Computed values

formula, space group, system, functional, remark, result, experiment
D022 TaAl3, I4/mmm, -, revPBE+D3, -, enthalpy of formation -0.3 eV/atom, "formation enthalpy -95.3 kJ/mol (298 K, Knudsen effusion mass spectrometry)"
MnP-type cobalt monophosphide, -, -, DFT-r2SCAN, -, enthalpy of formation -0.5 eV/atom, formation enthalpy -35 kcal/mol (298 K)
gallium fluoride, R-3c, -, DFT-r2SCAN, -, calculated minimum direct band gap 6.15 eV, band gap 9.8 eV
α-calcium tetraborate, -, -, r2SCAN+D3, -, enthalpy of formation -2.8 eV/atom, "formation enthalpy -798.8 kcal/mol (single crystal, 298 K)"
intermetallic RuIn3, P4_2/mnm, -, PBE0, -, calculated minimum direct band gap 1.69 eV, -
rhombohedral perovskite cesium germanium iodide, -, structure relaxed with r2SCAN+rVV10, evGW0, -, calculated minimum direct band gap 1.51 eV, band gap 1.63 eV
K2Mn(SO4)2·2H2O, P-1, -, RPBE, it relaxed far from the starting structure; in its own antiferromagnetic order, magnetization M 0.0 μB/atom, -
zinc-blende ZnS, -, -, optB88-vdW, -, average volume per atom 20 Å³ per atom, volume 20.51 Å³/atom (diffraction)
chalcopyrite silver indium telluride, -, -, optB86b-vdW, -, unit cell dimension a 6.499 angstrom; c 12.871 angstrom, "a = 6.42, c = 12.59 Å (chalcopyrite, 298 K)"
copper indium telluride, I-42d, -, rVV10, -, bulk modulus B0 43 GPa, bulk modulus 45.4 GPa
corundum-type V2O3, R-3c, -, LAK, -, polycrystalline shear modulus G 101 GPa; aggregate Young's modulus 261 GPa; ν_iso 0.292; second-order elastic constant C11 336 GPa; second-order elastic constant C12 137 GPa; second-order elastic constant C13 151 GPa, "shear modulus 80.18 GPa (α-Al2O3 type (trigonal), single crystal, 273 K, Hill average, ultrasonic pulse), Poisson's ratio 0.294 (α-Al2O3 type (trigonal), single crystal, 298 K, Hill average, ultrasonic pulse), C11 216 GPa (trigonal, single crystal, 293 K, ultrasonic), C12 71 GPa (trigonal, single crystal, 293 K, ultrasonic), C13 148 GPa (trigonal, single crystal, 293 K, ultrasonic)"
Heusler Pd2HfAl, Fm-3m, -, vdW-DF-cx, -, unit cell dimension a 6.361 angstrom, "a = 6.373 Å (polycrystal, powder X-ray diffraction)"